First-principles data

According to GW (G0W0 from HSE06), aluminum nitride (AlN) (F4̄3m) has a calculated band gap of 5.36 eV. As measured, it has a band gap of 5.4 eV (zincblende, indirect).
At the r2SCANh level, SnPbGe₄Si₁₀ (Amm2) shows a calculated band gap of 1.02 eV.
According to MS2, MgNi2Si3 (I4/mmm) has a calculated band gap of 0.00 eV.
At the GGA-PBEsol level, RbFeO₆I (P312) shows a calculated band gap of 0.15 eV.
At the GGA-PBEsol level, Co₂PdSi₂ (P4/mbm) (-2.4% (100) biaxial strain) shows a calculated band gap of 0.00 eV.
According to M11, MgMnCl₄ (P2/m) has a calculated band gap of 11.05 eV.
At the DFT-LDA level, TiSe2 (R3m) (at 0.5 GPa) shows a calculated band gap of 0.00 eV. In experiments on TiSe2 (1T, normal (undistorted) phase, P-3m1) at ambient pressure, the band gap is 0.08 eV (single crystal, ARPES).
According to r2SCAN+SOC, LaFeSi (P4/nmm) (biaxially strained by +3% in the (100) plane, cell otherwise fixed) has a calculated band gap of 0.00 eV.
At the HSE level, Zr₄Pd₅In (P4/mmm) (+1% strain applied along the [110] axis) shows a calculated band gap of 0.00 eV.
At the GGA-PBEsol level, U₂N₂Te (I4/mmm) shows a calculated band gap of 0.00 eV.
At the DFT-LDA level, Ru₂CoNi₂Al₃ (R3m) (+3% strain applied along the [11̄00] axis) shows a calculated band gap of 0.00 eV.
According to SCAN, InGaBi₂ (P3m1) has a calculated band gap of 0.00 eV.